* TlAgTe (Pnma), +1.6% biaxial strain in the (001) plane, other dimensions held: PET-OMAD-S (machine-learned potential) strain energy E_s 3.663 meV per atom, mean in-plane normal stress in the tension-positive convention 1.300 GPa
* double perovskite BiInCs2Br6 (Fm-3m): DFT-PBEsol mass density 4.487 g/cm3, average nearest-neighbor distance ⟨d_NN⟩ 3.116 angstrom, cell length a 11.65 angstrom, avg. NN distance at the Bi site (6 neighbors) 2.850 angstrom
* HfSi4C5 (I-4m2): GFN1-xTB (tight binding) lowest zone-center optical phonon frequency (negative if imaginary) 82.42 1/cm
* AlGaInSb3 (P3m1): PET-MAD-S 1.6 (machine-learned potential) cell volume per atom 31.1 A^3/atom
* GeSi3 (R3m), at 4 GPa: DFT (LDA) lowest zone-center optical phonon frequency (negative if imaginary) 88.02 1/cm
* AgCu2AuSn2 (I4mm), at 3 GPa: DFT (LDA) calculated E_gap 0.00 eV
* Li4TeO5 (P-1): SevenNet-0 (machine-learned potential) cell volume per atom 9.6 A^3/atom [measured: volume = 9.12 Å³/atom (diffraction)]
* pyrochlore Hf2Lu2O7 (Fd-3m): r2SCAN+rVV10 cell volume per atom 12.5 A^3/atom